We ran HSE06@PBE on GaAl$_{2}$P$_{3}$ in P3m1, No. 156 and found that its computed smallest direct gap is 2.979 eV.

We ran DFT (PBE) on zinc-blende ZnSe in F$\bar{4}$3m, No. 216 (+0.5% biaxial strain parallel to (001)) and found that its computed smallest direct gap is 1.108 eV. Measurements on unstrained ZnSe (zincblende, F-43m) find a band gap of 2.82 eV (direct).

We ran DFT (PBE) on 3C-SiC in F-43m and found that its computed smallest direct gap is 4.530 eV. In the lab, it shows a smallest direct gap of 6.0 eV (3C, 298 K).

We ran PBE+D3 on In$_{8}$P$_{7}$As in Cm, No. 8 (-1% biaxial strain parallel to (010)) and found that its computed smallest direct gap is 0.614 eV.

When Ge$_{3}$Hf$_{3}$N$_{8}$ in P$\bar{6}$, No. 174 (-3% biaxial strain parallel to (0001)) is calculated with HSE06@PBE, the computed smallest direct gap is 2.675 eV.

When ScInO3 in R32 is calculated with revPBE, the computed smallest direct gap is 3.247 eV.

We ran DFT (PBE) on Cd6ZnS7 in I-4m2 (-2% biaxial strain in the (110) plane) and found that its computed smallest direct gap is 1.481 eV.

When LaYAlGaO$_{6}$ in R3, No. 146 (+1.5% biaxial strain parallel to (0001)) is calculated with PBE0@PBE, the computed smallest direct gap is 6.546 eV.

We ran DFT (r2SCAN) on wurtzite BN and found that its computed smallest direct gap is 8.955 eV. Experimentally, BN (hexagonal (h-BN), P63/mmc) has a smallest direct gap of 6.4 eV (film, 300 K, photocurrent spectroscopy).

We ran HSE06@PBE on BaPdF$_{4}$ in I4/mcm, No. 140 and found that its computed smallest direct gap is 3.491 eV.

We ran PBE+D3(BJ) on TiPtS4 in P2/m and found that its computed smallest direct gap is 0.366 eV.

When a 2D slab of In$_{2}$Ga$_{2}$SSe$_{3}$ is calculated with DFT (PBE), the computed smallest direct gap is 1.653 eV.

We ran DFT (r2SCAN) on raspite (PbWO$_{4}$) in P2$_{1}$/c, No. 14 and found that its computed smallest direct gap is 2.853 eV. In the lab, it shows an optical gap of 3.75 eV (6 K, exciton band from reflectance with Kramers-Kronig analysis).

We ran revTPSS on Cd$_{5}$SeTe$_{4}$ in R3m, No. 160 and found that its computed smallest direct gap is 0.589 eV. In the lab, Cd5SeTe4 (alloy, F-43m) shows a band gap of 1.43 eV (photoluminescence).

We ran GLLB-SC on BaZnF2Cl2 in R-3m and found that its computed smallest direct gap is 7.041 eV.

We ran hybrid DFT (HSE06) on rhombohedral LaGaO3 in R-3c and found that its computed smallest direct gap is 5.675 eV. Experiment gives LaGaO3 (orthorhombic perovskite, Pnma) a band gap of 4.4 eV.